Relaxed structures from a DFT study of Ce on Ga's site in GaP (F-43m)

They can include metastable forms and reference structures, such as a clean host or a free molecule. Learned potentials proposed many of the starting structures, and made any amorphous part.

A periodic cell (CeGa63P64, charge -1, atomic moments summing to 1.4 μB), relaxed in r2SCAN with forces of up to 0.15 eV/Å left:
128
Lattice="-10.904 0 10.904 0 10.904 10.904 -10.904 10.904 0" pbc="T T T"
Ga -5.378 5.376 0.022
Ce -10.209 10.252 0.68
Ga -5.453 2.724 2.732
Ga -8.191 5.479 2.713
Ga -2.73 5.456 2.729
Ga -2.801 0.005 2.806
P -4.091 4.091 4.094
P -6.823 6.83 4.082
P -9.582 9.57 4.069
P -12.267 12.274 4.096
Ga -5.456 5.456 5.449
Ga -8.202 8.198 5.428
Ga -2.729 8.176 5.448
Ga -8.172 2.725 5.451
Ga -10.883 5.376 5.526
Ga -13.628 8.153 5.489
Ga -16.345 10.895 5.461
Ga -10.916 10.902 5.461
Ga -5.39 10.886 5.514
Ga -13.632 13.629 5.46
Ga -8.165 13.619 5.475
Ga -10.899 16.348 5.461
P -6.811 4.091 6.813
P -9.533 6.821 6.814
P -4.09 6.813 6.814
P -12.264 9.536 6.828
P -6.823 9.533 6.816
P -14.988 12.266 6.822
P -9.541 12.259 6.824
P -12.267 14.989 6.822
Ga -8.096 0.006 8.1
Ga -13.6 5.404 8.21
Ga -8.175 5.456 8.174
Ga -16.323 8.155 8.184
Ga -10.901 8.172 8.187
Ga -5.455 8.176 8.177
Ga -13.627 10.897 8.182
Ga -8.175 10.899 8.186
Ga -16.35 13.63 8.177
Ga -10.904 13.625 8.182
Ga -5.407 13.599 8.206
Ga -8.157 16.317 8.176
Ga -13.63 16.351 8.179
Ga -10.907 2.611 8.298
P -9.527 4.096 9.537
P -6.807 6.808 9.547
P -14.982 9.537 9.546
P -4.088 9.528 9.543
P -17.714 12.275 9.542
P -12.262 12.261 9.546
P -14.987 14.988 9.542
P -12.267 17.717 9.541
P -12.252 6.803 9.557
P -9.533 9.531 9.552
P -6.803 12.25 9.557
P -9.538 14.983 9.55
Ga -13.509 2.61 10.902
Ga -8.1 2.825 10.898
Ga -10.887 5.436 10.922
Ga -2.809 8.103 10.903
Ga -13.622 8.173 10.908
Ga -8.168 8.167 10.915
Ga -16.349 10.904 10.894
Ga -10.899 10.897 10.909
Ga -5.437 10.886 10.924
Ga -13.627 13.624 10.906
Ga -8.172 13.619 10.91
Ga -16.347 16.349 10.91
Ga -10.907 16.354 10.904
P -17.74 9.573 12.228
P -9.565 17.758 12.248
P -12.271 4.096 12.282
P -14.994 6.821 12.276
P -9.526 6.803 12.283
P -12.257 9.532 12.275
P -6.803 9.523 12.284
P -14.985 12.259 12.269
P -9.533 12.253 12.277
P -4.086 12.265 12.283
P -17.658 15.02 12.291
P -12.26 14.981 12.272
P -6.821 14.99 12.278
P -15.017 17.661 12.291
P -20.254 12.618 12.459
P -12.568 20.24 12.471
Ga -16.382 8.197 13.605
Ga -10.894 8.167 13.641
Ga -13.623 10.899 13.634
Ga -8.166 10.891 13.642
Ga -16.334 13.617 13.646
Ga -10.899 13.618 13.637
Ga -19.066 16.346 13.647
Ga -16.346 19.063 13.649
Ga -10.912 2.823 13.709
Ga -19.023 11.007 13.689
Ga -13.634 16.316 13.653
Ga -11.013 18.988 13.741
P -12.262 6.808 15.001
P -14.994 9.533 14.984
P -9.525 9.523 15.005
P -12.252 12.249 15.006
P -6.805 12.259 15.003
P -14.972 14.954 15.031
P -9.531 14.991 14.987
P -17.698 17.696 15.015
P -15.012 20.421 15.049
P -17.643 12.263 15.07
P -20.423 15.02 15.053
P -12.283 17.612 15.095
Ga -10.884 10.886 16.372
Ga -13.603 13.598 16.403
Ga -16.336 16.331 16.378
Ga -19.064 19.063 16.367
P -12.268 9.529 17.719
P -9.526 12.266 17.722
P -17.683 14.955 17.742
P -20.422 17.659 17.694
P -17.661 20.421 17.698
P -14.921 12.222 17.793
P -12.227 14.913 17.797
P -14.965 17.676 17.751
Ga -10.908 8.101 18.994
Ga -13.511 10.914 19.202
P -20.236 20.234 20.127
P -17.619 17.613 20.434
P -14.915 14.912 20.486
P -12.056 12.069 20.656
Ga -18.974 18.992 21.7

A periodic cell (CeGa63P64, atomic moments summing to 0.9 μB), relaxed in r2SCAN with forces of up to 0.13 eV/Å left:
128
Lattice="-10.904 0 10.904 0 10.904 10.904 -10.904 10.904 0" pbc="T T T"
Ga -2.642 2.64 0.01
Ga -5.387 5.389 0.017
Ce -10.414 10.389 0.475
Ga -5.46 2.728 2.732
Ga -8.186 5.47 2.716
Ga -2.728 5.458 2.732
Ga -5.471 8.189 2.718
Ga -2.813 0.007 2.807
Ga -0.009 2.809 2.809
P -4.09 4.089 4.091
P -6.821 6.82 4.084
P -9.563 9.559 4.053
P -12.274 12.266 4.093
Ga -8.172 2.729 5.442
Ga -8.185 8.191 5.434
Ga -2.723 8.173 5.447
Ga -10.886 5.39 5.516
Ga -5.451 5.453 5.453
Ga -13.63 8.161 5.48
Ga -16.346 10.896 5.461
Ga -10.908 10.91 5.455
Ga -5.396 10.888 5.506
Ga -13.631 13.632 5.46
Ga -8.166 13.628 5.479
Ga -10.902 16.342 5.454
P -6.813 4.089 6.814
P -9.536 6.823 6.813
P -4.088 6.815 6.816
P -12.261 9.538 6.82
P -6.819 9.538 6.818
P -14.988 12.266 6.819
P -9.54 12.261 6.825
P -12.267 14.989 6.821
Ga -8.093 0.008 8.088
Ga -0.008 8.084 8.078
Ga -13.602 5.414 8.207
Ga -8.172 5.46 8.175
Ga -16.324 8.158 8.175
Ga -10.9 8.177 8.185
Ga -5.457 8.173 8.18
Ga -13.627 10.902 8.18
Ga -8.176 10.902 8.188
Ga -16.347 13.633 8.176
Ga -10.904 13.63 8.184
Ga -5.414 13.604 8.204
Ga -8.16 16.326 8.172
Ga -13.629 16.353 8.177
Ga -10.893 2.643 8.261
Ga -2.645 10.902 8.26
P -9.524 4.095 9.542
P -14.987 9.537 9.546
P -4.093 9.528 9.545
P -17.714 12.27 9.536
P -12.263 12.262 9.544
P -14.986 14.991 9.54
P -9.534 14.988 9.547
P -12.269 17.72 9.542
P -12.253 6.807 9.553
P -6.808 6.807 9.55
P -9.536 9.535 9.55
P -6.805 12.254 9.554
Ga -8.095 2.813 10.897
Ga -10.889 5.445 10.919
Ga -2.819 8.094 10.9
Ga -13.622 8.175 10.907
Ga -8.171 8.172 10.912
Ga -16.351 10.911 10.898
Ga -10.9 10.9 10.908
Ga -5.446 10.889 10.921
Ga -13.623 13.63 10.903
Ga -8.174 13.621 10.907
Ga -16.351 16.343 10.908
Ga -10.911 16.351 10.898
P -17.754 9.561 12.243
P -9.564 17.753 12.245
P -12.265 4.093 12.283
P -14.994 6.822 12.272
P -9.53 6.81 12.278
P -12.258 9.534 12.272
P -6.81 9.53 12.281
P -14.982 12.263 12.268
P -9.535 12.259 12.272
P -4.096 12.265 12.283
P -17.666 15.021 12.29
P -12.262 14.989 12.274
P -6.82 14.994 12.269
P -15.03 17.657 12.286
P -20.239 12.571 12.474
P -12.577 20.219 12.491
Ga -10.896 8.172 13.637
Ga -13.62 10.901 13.632
Ga -8.17 10.9 13.637
Ga -16.327 13.63 13.644
Ga -10.9 13.622 13.633
Ga -13.633 16.329 13.647
Ga -19.071 16.355 13.641
Ga -16.351 19.072 13.64
Ga -19.004 10.987 13.71
Ga -10.987 18.993 13.723
P -12.258 6.807 14.998
P -14.99 9.536 14.988
P -9.527 9.53 14.998
P -12.254 12.255 15.001
P -6.805 12.257 15.003
P -20.422 15.02 15.044
P -14.969 14.967 15.028
P -9.538 14.996 14.987
P -17.704 17.706 15.005
P -15.022 20.425 15.049
P -17.64 12.28 15.071
P -12.277 17.629 15.081
Ga -10.888 10.89 16.36
Ga -13.604 13.604 16.394
Ga -16.341 16.341 16.369
Ga -19.07 19.071 16.358
P -12.262 9.528 17.715
P -9.524 12.265 17.711
P -17.684 14.964 17.739
P -20.423 17.652 17.677
P -14.964 17.68 17.742
P -17.661 20.423 17.689
P -14.937 12.233 17.775
P -12.233 14.931 17.782
P -20.205 20.197 20.114
P -17.629 17.627 20.431
P -14.929 14.929 20.481
P -12.128 12.136 20.581
Ga -18.986 18.985 21.725

A periodic cell (CeGa26P27, atomic moments summing to 0.9 μB), relaxed in r2SCAN with forces of up to 0.16 eV/Å left:
54
Lattice="-8.178 0 8.178 0 8.178 8.178 -8.178 8.178 0" pbc="T T T"
Ga -2.662 2.655 0.034
Ga -5.336 5.332 0.028
Ce -7.827 7.705 0.157
Ga -5.454 2.731 2.747
Ga -2.732 5.446 2.75
Ga -8.213 5.39 2.832
Ga -10.944 8.19 2.798
Ga -5.415 8.213 2.806
Ga -8.193 10.916 2.772
P -4.095 4.088 4.117
P -6.824 6.817 4.112
P -9.545 9.538 4.123
Ga -5.386 0.049 5.425
Ga -8.211 13.546 5.408
Ga -8.176 2.695 5.522
Ga -10.901 5.433 5.501
Ga -5.454 5.46 5.477
Ga -8.189 8.174 5.484
Ga -2.684 8.185 5.523
Ga -10.903 10.906 5.485
Ga -5.451 10.881 5.497
P -6.809 4.098 6.845
P -4.09 6.81 6.85
P -9.537 6.802 6.853
P -6.816 9.519 6.856
P -12.263 9.553 6.865
P -9.547 12.264 6.866
Ga -8.17 5.448 8.219
Ga -10.899 8.174 8.205
Ga -5.449 8.163 8.225
Ga -8.183 10.886 8.21
Ga -13.605 10.954 8.217
Ga -10.985 13.57 8.217
P -9.543 4.083 9.572
P -12.278 6.818 9.567
P -6.803 6.795 9.589
P -9.542 9.528 9.585
P -4.088 9.536 9.574
P -12.283 12.245 9.608
P -6.833 12.274 9.565
P -14.858 9.717 9.698
P -9.785 14.784 9.773
Ga -8.167 8.163 10.935
Ga -10.9 10.891 10.952
Ga -13.634 13.622 10.977
P -9.543 6.806 12.294
P -12.228 9.526 12.344
P -6.82 9.547 12.29
P -15.003 12.208 12.289
P -12.242 14.994 12.308
P -9.539 12.211 12.357
P -14.62 14.619 14.639
P -12.185 12.165 15.039
P -9.472 9.501 15.066

A periodic cell (CeGa26P27, atomic moments summing to 0.9 μB), relaxed in r2SCAN with forces of up to 0.14 eV/Å left:
54
Lattice="-8.178 0 8.178 0 8.178 8.178 -8.178 8.178 0" pbc="T T T"
Ga -5.425 2.741 2.748
Ga -8.162 5.384 2.834
Ga -10.923 8.212 2.789
P -4.064 4.109 4.11
P -6.8 6.821 4.107
P -9.515 9.555 4.104
Ga -5.377 0.042 5.42
Ga -8.157 2.725 5.492
Ga -10.884 5.449 5.471
Ga -5.435 5.468 5.476
Ga -8.165 8.187 5.469
Ga -10.88 10.919 5.468
P -6.793 4.1 6.835
P -9.523 6.819 6.83
P -4.065 6.825 6.84
P -6.792 9.545 6.831
P -12.244 9.559 6.836
P -9.511 12.283 6.842
Ga -10.856 2.717 8.198
Ga -13.509 5.373 8.198
Ga -8.157 5.464 8.196
Ga -10.883 8.188 8.188
Ga -5.429 8.191 8.205
Ga -13.629 10.902 8.195
Ga -8.156 10.903 8.197
Ga -10.97 13.564 8.201
Ce -8.129 15.874 8.155
P -9.516 4.097 9.559
P -12.245 6.821 9.553
P -6.79 6.821 9.563
P -9.523 9.546 9.563
P -14.943 9.598 9.575
P -4.062 9.556 9.561
P -12.291 12.219 9.556
P -6.798 12.281 9.555
P -9.814 14.71 9.853
Ga -10.875 5.465 10.918
Ga -13.617 8.203 10.913
Ga -8.147 8.192 10.923
Ga -16.332 10.892 10.893
Ga -10.892 10.903 10.928
Ga -13.609 13.631 10.923
P -14.976 12.21 12.233
P -9.511 6.825 12.286
P -12.25 9.524 12.28
P -6.793 9.558 12.29
P -9.517 12.216 12.331
P -12.24 15.012 12.283
Ga -10.884 8.21 13.647
Ga -13.604 10.9 13.64
Ga -16.333 13.554 13.55
P -14.622 14.657 14.666
P -9.553 9.608 14.975
P -12.193 12.205 15.017

A periodic cell (CeGa26P27, charge +1), relaxed in HSE06 with forces of up to 0.10 eV/Å left:
54
Lattice="-8.178 0 8.178 0 8.178 8.178 -8.178 8.178 0" pbc="T T T"
Ga -5.471 2.826 2.708
Ga -2.819 0.181 2.814
Ga -8.22 5.381 2.889
P -4.099 4.161 4.077
P -6.843 6.865 4.08
P -9.533 9.627 4.115
Ga -5.362 0.179 5.361
Ga -5.483 5.486 5.444
Ga -8.19 2.653 5.546
Ga -2.723 2.834 5.453
Ga -10.889 5.463 5.465
Ga -8.203 8.218 5.457
P -6.83 4.108 6.807
P -9.54 6.839 6.814
P -4.128 6.86 6.804
P -12.236 9.627 6.821
P -6.828 9.582 6.809
P -9.518 12.379 6.834
Ga -13.467 5.38 8.134
Ga -10.816 2.659 8.167
Ga -5.485 2.749 8.176
Ga -2.865 5.438 8.165
Ga -8.184 5.468 8.172
Ga -10.896 8.219 8.153
Ga -5.48 8.213 8.182
Ga -8.194 10.94 8.163
Ce -7.998 15.537 8.364
P -9.548 4.108 9.528
P -6.827 6.838 9.531
P -12.278 6.868 9.511
P -15.022 9.576 9.508
P -9.546 9.582 9.531
P -4.132 9.612 9.524
P -6.86 12.374 9.497
P -12.319 12.24 9.556
P -9.971 14.737 9.943
Ga -8.175 2.749 10.868
Ga -10.91 5.49 10.873
Ga -5.465 5.486 10.89
Ga -8.174 8.214 10.879
Ga -13.64 8.256 10.894
Ga -10.921 10.91 10.91
P -9.549 6.86 12.232
P -6.831 9.612 12.227
P -14.976 12.24 12.212
P -12.25 9.531 12.283
P -12.259 15.011 12.273
P -9.557 12.177 12.362
Ga -8.182 5.437 13.489
Ga -13.626 10.908 13.611
Ga -10.868 8.22 13.669
P -14.591 14.742 14.57
P -12.174 12.177 14.972
P -9.426 9.401 15.118

A periodic cell (CeGa26P27, net moment 1 μB), relaxed in HSE06 with forces of up to 0.11 eV/Å left:
54
Lattice="-8.178 0 8.178 0 8.178 8.178 -8.178 8.178 0" pbc="T T T"
Ce -7.647 7.594 0.517
P -6.868 6.873 4.02
P -4.127 4.13 4.052
P -9.573 9.576 4.06
Ga -2.76 2.765 5.418
Ga -10.906 5.46 5.449
Ga -5.493 5.505 5.397
Ga -8.216 8.218 5.428
Ga -8.189 2.631 5.557
P -6.833 4.137 6.783
P -9.555 6.843 6.801
P -4.123 6.844 6.785
P -12.295 9.577 6.783
P -6.84 9.558 6.802
P -9.57 12.3 6.786
Ga -5.431 2.82 8.134
Ga -2.831 5.417 8.132
Ga -10.931 8.216 8.142
Ga -8.212 10.933 8.145
Ga -8.194 5.479 8.166
Ga -5.476 8.195 8.168
P -9.576 4.133 9.524
P -6.827 6.828 9.531
P -12.34 6.869 9.488
P -9.556 9.558 9.516
P -4.128 9.579 9.52
P -12.283 12.265 9.539
P -6.869 12.353 9.484
P -14.829 9.841 9.703
P -9.865 14.794 9.732
Ga -8.222 2.816 10.923
Ga -10.96 5.504 10.864
Ga -5.466 5.467 10.893
Ga -8.191 8.194 10.881
Ga -2.818 8.229 10.933
Ga -10.908 10.914 10.898
Ga -5.5 10.97 10.859
Ga -13.556 8.313 10.979
Ga -8.298 13.553 10.996
P -9.572 6.842 12.234
P -6.838 9.578 12.228
P -14.999 12.263 12.251
P -12.272 15.004 12.263
P -12.175 9.558 12.357
P -9.552 12.173 12.367
Ga -8.224 5.417 13.525
Ga -5.425 8.23 13.539
Ga -13.638 10.912 13.623
Ga -10.796 8.213 13.738
P -14.792 14.785 14.666
P -12.163 12.165 14.976
P -9.342 9.376 15.192
Ga -13.531 13.542 16.233
Ga -10.798 10.806 16.345

A periodic cell (CeGa26P27, charge -1, net moment 2 μB), relaxed in HSE06 with forces of up to 0.11 eV/Å left:
54
Lattice="-8.178 0 8.178 0 8.178 8.178 -8.178 8.178 0" pbc="T T T"
Ce -7.61 7.615 0.569
Ga -0.052 2.788 2.752
P -4.131 4.14 4.049
P -6.865 6.882 4.013
P -9.584 9.576 4.065
Ga -2.762 2.76 5.418
Ga -10.902 5.453 5.45
Ga -5.498 5.497 5.397
Ga -8.223 8.193 5.424
P -6.833 4.127 6.782
P -9.554 6.843 6.8
P -4.127 6.856 6.78
P -12.291 9.573 6.777
P -6.848 9.566 6.788
P -9.577 12.314 6.778
Ga -5.428 2.788 8.127
Ga -2.831 5.426 8.126
Ga -10.925 8.194 8.138
Ga -8.223 10.931 8.132
Ga -8.197 5.46 8.16
Ga -5.483 8.201 8.16
P -9.572 4.128 9.524
P -6.832 6.827 9.524
P -12.343 6.883 9.488
P -9.564 9.57 9.508
P -4.126 9.584 9.514
P -12.285 12.268 9.517
P -6.871 12.34 9.482
P -9.859 14.8 9.731
P -14.777 9.851 9.757
Ga -10.958 5.498 10.858
Ga -5.47 5.452 10.884
Ga -8.197 8.202 10.87
Ga -2.821 8.227 10.932
Ga -10.914 10.919 10.89
Ga -5.498 10.967 10.858
Ga -13.524 8.274 11.009
Ga -8.287 13.552 10.988
P -9.574 6.857 12.229
P -6.842 9.583 12.231
P -15.015 12.267 12.249
P -12.275 14.995 12.259
P -12.169 9.571 12.365
P -9.544 12.184 12.358
Ga -8.23 5.426 13.523
Ga -5.425 8.227 13.536
Ga -13.642 10.919 13.62
Ga -10.792 8.218 13.741
Ga -8.197 10.809 13.735
P -14.801 14.796 14.677
P -12.173 12.184 14.991
P -9.333 9.374 15.205
Ga -13.545 13.551 16.25
Ga -10.798 10.81 16.341

A periodic cell (CeGa26P27, charge -3, net moment 2 μB), relaxed in HSE06 with forces of up to 0.23 eV/Å left:
54
Lattice="-8.178 0 8.178 0 8.178 8.178 -8.178 8.178 0" pbc="T T T"
Ga -2.883 2.795 0.097
Ga -2.687 5.409 2.721
Ga -8.069 10.836 2.778
Ga -5.297 8.149 2.874
P -4.082 4.053 4.081
P -6.801 6.762 4.074
P -9.521 9.493 4.098
Ga -8.065 2.831 5.246
Ga -5.443 5.406 5.478
Ga -8.162 8.108 5.457
Ga -5.378 10.842 5.479
Ga -10.886 10.872 5.458
Ga -2.434 8.154 5.737
P -6.762 3.985 6.843
P -9.514 6.719 6.827
P -4.116 6.777 6.804
P -12.247 9.493 6.825
P -6.816 9.502 6.822
P -9.536 12.283 6.801
Ce -8.584 0.963 7.715
Ga -8.162 5.332 8.183
Ga -10.885 8.107 8.182
Ga -5.464 8.106 8.177
Ga -8.182 10.904 8.162
Ga -10.889 13.67 8.204
Ga -13.56 10.841 8.28
P -9.528 15.148 9.396
P -6.794 6.723 9.546
P -12.267 6.766 9.547
P -9.518 9.5 9.529
P -6.828 12.287 9.518
P -9.501 3.988 9.584
P -4.131 9.486 9.578
P -12.191 12.242 9.572
P -14.804 9.477 9.717
Ga -8.208 13.767 10.722
Ga -8.163 8.104 10.881
Ga -5.468 10.883 10.878
Ga -13.581 13.575 10.944
Ga -10.892 16.275 10.903
Ga -10.867 10.842 10.964
P -9.441 12.362 12.084
P -9.536 6.778 12.232
P -6.764 9.483 12.22
P -14.949 12.231 12.327
P -12.186 14.899 12.325
P -12.105 9.446 12.416
Ga -16.308 13.667 13.626
Ga -13.606 16.268 13.627
Ga -10.82 13.397 13.701
P -10.171 10.641 14.325
P -15.099 15.126 14.994
P -12.416 12.341 15.088
Ga -13.779 13.746 16.319

A periodic cell (CeGa26P27, charge -2, net moment 1 μB), relaxed in HSE06 with forces of up to 0.18 eV/Å left:
54
Lattice="-8.178 0 8.178 0 8.178 8.178 -8.178 8.178 0" pbc="T T T"
Ga -2.82 2.782 0.067
Ga -5.387 8.15 2.781
P -4.07 4.067 4.094
P -6.796 6.778 4.089
P -9.516 9.516 4.098
Ga -8.094 2.8 5.327
Ga -5.432 5.425 5.474
Ga -8.151 8.143 5.458
Ga -2.641 8.112 5.525
Ga -10.876 10.885 5.464
P -6.771 4.031 6.842
P -9.519 6.769 6.823
P -4.085 6.779 6.835
P -12.239 9.516 6.826
P -6.794 9.523 6.824
P -9.52 12.271 6.824
Ga -8.159 5.389 8.181
Ga -10.882 8.142 8.192
Ga -5.441 8.146 8.192
Ga -8.156 10.906 8.184
Ga -10.87 13.639 8.224
Ga -13.574 10.866 8.252
P -12.252 6.779 9.55
P -9.515 9.523 9.546
P -6.801 12.281 9.543
P -9.525 15.047 9.488
P -9.499 4.033 9.571
P -6.792 6.764 9.552
P -4.09 9.514 9.572
P -12.212 12.245 9.567
P -14.858 9.536 9.662
Ga -8.191 13.7 10.818
Ga -10.867 5.426 10.911
Ga -8.151 8.149 10.903
Ga -16.27 10.866 10.942
Ga -5.445 10.883 10.897
Ga -13.59 13.593 10.929
Ga -10.869 16.304 10.898
Ga -10.878 10.866 10.957
P -9.479 12.328 12.184
P -9.502 6.78 12.262
P -12.214 9.46 12.306
P -6.768 9.514 12.257
P -14.953 12.244 12.305
P -12.23 14.976 12.286
Ga -13.562 10.868 13.641
Ga -10.882 13.563 13.636
Ga -16.295 13.634 13.652
Ga -13.614 16.301 13.651
P -10.17 10.311 14.334
P -12.323 12.319 15.044
P -15.017 15.034 14.995
Ce -8.581 8.856 15.915
Ga -13.691 13.687 16.333

A periodic cell (CeGa26P27, charge +1), relaxed in DD-RSH-CAM:
54
Lattice="-8.178 0 8.178 0 8.178 8.178 -8.178 8.178 0" pbc="T T T"
Ga -2.617 2.623 0.01
Ce -7.663 7.593 0.511
Ga -2.831 0.073 2.772
P -6.871 6.879 4.02
P -4.127 4.134 4.052
P -9.572 9.579 4.069
Ga -5.406 0.073 5.347
Ga -2.763 2.77 5.414
Ga -5.491 5.5 5.395
Ga -8.218 8.221 5.435
Ga -10.897 5.455 5.459
Ga -5.456 10.909 5.454
Ga -8.17 2.625 5.56
P -6.836 4.138 6.784
P -9.555 6.843 6.803
P -4.129 6.846 6.785
P -12.286 9.58 6.783
P -6.839 9.561 6.8
P -9.571 12.298 6.785
Ga -5.422 2.823 8.118
Ga -2.844 5.404 8.116
Ga -10.922 8.221 8.139
Ga -8.217 10.925 8.14
Ga -8.192 5.484 8.165
Ga -5.483 8.195 8.165
P -9.572 4.138 9.521
P -6.83 6.832 9.527
P -12.337 6.878 9.486
P -9.556 9.561 9.518
P -4.137 9.578 9.517
P -6.877 12.35 9.478
P -14.885 9.787 9.647
P -12.283 12.261 9.557
P -9.832 14.837 9.693
Ga -8.237 2.822 10.933
Ga -10.961 5.5 10.866
Ga -5.474 5.473 10.883
Ga -8.191 8.195 10.874
Ga -10.901 10.909 10.9
Ga -5.495 10.975 10.862
Ga -13.554 8.292 10.981
Ga -8.273 13.552 10.998
P -9.57 6.845 12.227
P -6.839 9.578 12.22
P -14.978 12.26 12.25
P -12.269 14.979 12.265
P -12.175 9.559 12.359
P -9.549 12.175 12.364
Ga -8.238 5.404 13.512
Ga -10.791 8.194 13.743
P -14.835 14.833 14.7
P -12.167 12.172 14.984
P -9.304 9.34 15.233
Ga -13.533 13.549 16.261

A periodic cell (CeGa26P27, net moment 1 μB), relaxed in DD-RSH-CAM:
54
Lattice="-8.178 0 8.178 0 8.178 8.178 -8.178 8.178 0" pbc="T T T"
Ce -7.646 7.593 0.522
P -6.87 6.877 4.02
P -4.128 4.135 4.052
P -9.575 9.578 4.059
Ga -2.762 2.765 5.415
Ga -5.496 5.507 5.396
Ga -8.218 8.22 5.429
P -6.836 4.136 6.781
P -9.558 6.841 6.799
P -4.123 6.845 6.783
P -12.297 9.579 6.781
P -6.837 9.561 6.798
P -9.574 12.3 6.783
Ga -5.433 2.818 8.131
Ga -2.834 5.414 8.13
Ga -10.929 8.22 8.139
Ga -8.216 10.928 8.14
Ga -8.192 5.481 8.165
Ga -5.476 8.195 8.165
P -9.577 4.135 9.521
P -6.825 6.828 9.532
P -12.337 6.874 9.485
P -9.559 9.561 9.52
P -4.131 9.582 9.516
P -12.284 12.262 9.539
P -6.873 12.343 9.482
P -14.822 9.839 9.711
P -9.868 14.789 9.737
Ga -8.226 2.815 10.921
Ga -10.961 5.505 10.861
Ga -5.465 5.464 10.894
Ga -8.192 8.194 10.881
Ga -2.82 8.233 10.93
Ga -10.91 10.917 10.901
Ga -5.498 10.971 10.858
Ga -13.547 8.307 10.987
Ga -8.29 13.552 10.993
P -9.573 6.843 12.234
P -6.841 9.582 12.225
P -14.998 12.26 12.25
P -12.272 15.002 12.262
P -12.168 9.557 12.366
P -9.547 12.175 12.365
Ga -8.227 5.413 13.522
Ga -5.426 8.235 13.535
Ga -13.635 10.916 13.623
Ga -10.909 13.635 13.625
Ga -10.788 8.213 13.746
Ga -8.19 10.808 13.735
P -14.786 14.779 14.658
P -12.166 12.169 14.985
P -9.329 9.372 15.206
Ga -13.536 13.545 16.244
Ga -10.798 10.804 16.345

A periodic cell (CeGa26P27, charge -1, net moment 2 μB), relaxed in DD-RSH-CAM with forces of up to 0.12 eV/Å left:
54
Lattice="-8.178 0 8.178 0 8.178 8.178 -8.178 8.178 0" pbc="T T T"
Ce -7.564 7.589 0.608
Ga -0.06 2.799 2.749
P -4.14 4.15 4.04
P -6.876 6.886 4.01
P -9.59 9.579 4.061
Ga -2.774 2.767 5.405
Ga -5.503 5.507 5.391
Ga -8.227 8.202 5.422
P -6.838 4.133 6.777
P -9.557 6.844 6.798
P -4.124 6.854 6.777
P -12.296 9.58 6.768
P -6.852 9.564 6.793
P -9.585 12.309 6.769
Ga -5.427 2.802 8.12
Ga -2.833 5.42 8.124
Ga -10.935 8.204 8.131
Ga -8.227 10.935 8.13
Ga -8.197 5.466 8.161
Ga -5.481 8.197 8.157
P -9.579 4.134 9.518
P -6.83 6.83 9.527
P -12.347 6.889 9.481
P -9.563 9.567 9.505
P -4.13 9.582 9.513
P -12.28 12.264 9.525
P -6.878 12.351 9.477
P -14.784 9.866 9.749
P -9.849 14.807 9.714
Ga -5.472 5.447 10.886
Ga -10.967 5.507 10.852
Ga -8.201 8.197 10.873
Ga -2.822 8.223 10.927
Ga -10.909 10.914 10.894
Ga -5.504 10.972 10.85
Ga -13.522 8.298 11.011
Ga -8.301 13.546 10.995
P -9.579 6.855 12.231
P -6.844 9.582 12.224
P -15.01 12.26 12.254
P -12.274 14.987 12.26
P -12.157 9.569 12.378
P -9.541 12.175 12.367
Ga -8.233 5.421 13.522
Ga -5.428 8.225 13.531
Ga -13.639 10.913 13.626
Ga -10.903 13.626 13.63
Ga -8.194 10.793 13.747
Ga -10.774 8.217 13.761
P -14.813 14.802 14.679
P -12.165 12.175 14.994
P -9.3 9.35 15.236
Ga -13.535 13.547 16.235
Ga -10.786 10.792 16.341

A periodic cell (CeGa26P27, charge -3, net moment 2 μB), relaxed in DD-RSH-CAM:
54
Lattice="-8.178 0 8.178 0 8.178 8.178 -8.178 8.178 0" pbc="T T T"
Ga -2.894 2.805 0.097
Ga -2.682 5.402 2.719
Ga -8.066 10.829 2.782
Ga -5.298 8.144 2.873
P -4.084 4.052 4.079
P -6.798 6.757 4.073
P -9.529 9.491 4.098
Ga -8.06 2.841 5.239
Ga -5.445 5.4 5.48
Ga -8.164 8.104 5.451
Ga -5.378 10.84 5.479
Ga -10.882 10.881 5.458
Ga -2.439 8.161 5.733
P -9.517 6.722 6.825
P -4.112 6.78 6.801
P -12.239 9.494 6.817
P -6.819 9.497 6.818
P -9.535 12.293 6.807
P -6.76 3.981 6.852
Ce -8.569 0.991 7.733
Ga -5.612 13.753 8.144
Ga -8.165 5.334 8.18
Ga -10.889 8.104 8.181
Ga -5.465 8.105 8.178
Ga -8.183 10.902 8.16
Ga -10.889 13.674 8.212
Ga -13.558 10.83 8.282
P -9.508 15.161 9.374
P -6.794 6.72 9.549
P -9.523 9.499 9.526
P -6.828 12.282 9.52
P -9.493 3.98 9.583
P -12.267 6.759 9.551
P -4.123 9.477 9.578
P -12.194 12.238 9.574
P -14.812 9.466 9.712
Ga -8.206 13.775 10.711
Ga -8.165 8.105 10.88
Ga -5.468 10.875 10.877
Ga -13.57 13.581 10.949
Ga -10.881 16.264 10.899
Ga -10.867 10.838 10.966
P -9.439 12.367 12.073
P -9.539 6.782 12.236
P -6.764 9.475 12.227
P -14.944 12.234 12.322
P -12.178 14.902 12.339
P -12.108 9.44 12.416
Ga -16.305 13.667 13.628
Ga -13.611 16.262 13.641
Ga -10.816 13.389 13.701
P -10.182 10.648 14.313
P -15.122 15.138 15.012
P -12.426 12.35 15.087
